DFT results

## SrCo3Ru4O12 (space group Im-3, #204)
PBE+U results
average volume per atom: 10.7 Å3/atom

## MgGeN2 (space group P3m1), +1% biaxial strain in the (0001) plane
RPBE results
average volume per atom: 13.1 Å3/atom

## Fe3Co10Pt (space group P3m1, #156)
r²SCAN results
net magnetization: 1.83 μB per atom

## CoPtCu4 (space group R-3m, #166)
GGA-PBEsol results
E_f: 0.55 eV/atom

## YAgO2 (space group P6_3/mmc, #194), biaxial ε∥ = +1.2%, (0001) plane
GGA-PBE results
energy relative to the unstrained structure: 2.425 meV atom⁻¹
avg. in-plane stress (+ = tension): 2.083 GPa

## Cd4Hg2SSe5 (space group P3m1, #156), +1.6% biaxial (11-20) strain at constant perpendicular cell length
PBE+D3(BJ) results
energy relative to the unstrained structure: 4.258 meV atom⁻¹
avg. in-plane stress (+ = tension): 1.652 GPa

## Ga2AlAs3 (space group P6_3mc, #186)
GGA-PBEsol results
electron effective mass: 0.05 m₀

## ZnAl2O4 spinel (space group Fd-3m, #227), +1.5% [111] uniaxial strain
GGA-PBEsol results
average volume per atom: 9.6 Å3/atom
expt.: unstrained ZnAl2O4 (Fd-3m): volume = 9.44 Å³/atom (diffraction)

## W2MoVS8 (space group Pmm2, #25), -1% [001] uniaxial strain
GFN1-xTB (tight binding) results
average volume per atom: 16.4 Å3/atom

## VPbSSe3 (space group P3m1, #156), lattice fixed to that of VSnSSe3
PBE+D3(BJ) results
N(E) within ~0.2 eV of EF: 0.569 states/eV per atom
spin polarisation near the Fermi level: 43.59 %
highest spin moment of any atom: 1.194 Bohr magnetons

## matlockite (PbFCl), at 2 GPa
r²SCAN results
remark: doubtful
hole eff. mass (directional harmonic avg.): 0.943 m₀

## NbMoAl10 (space group P312)
GGA-PBE results
remark: doubtful
N(E) within ~0.4 eV of EF: 0.325 states/eV per atom

## Ba2ZrGeO6 (space group I4/mmm, #139), lattice fixed to that of Ba2ZrPbO6
GGA-PBEsol results
lowest zone-center optical phonon frequency (negative if imaginary): -120.4 cm⁻¹
⟨ε∞⟩: 5.104
long-wavelength refractive index n∞ averaged over polarisation directions: 2.259
birefringence Δn (ne − no): 0.009

## MgSnO2 (space group P3m1)
GGA-PBEsol results
average volume per atom: 15.2 Å3/atom

## Mg2ScGa3O8 (space group Cm, #8), biaxial ε∥ = +0.75%, (001) plane
GGA-PBE results
remark: doubtful
hole eff. mass (directional harmonic avg.): 1.095 m₀

## ScNbSe4 (space group P-6m2), -2.4% biaxial strain in the (0001) plane
PBE+D3(BJ) results
average volume per atom: 21.5 Å3/atom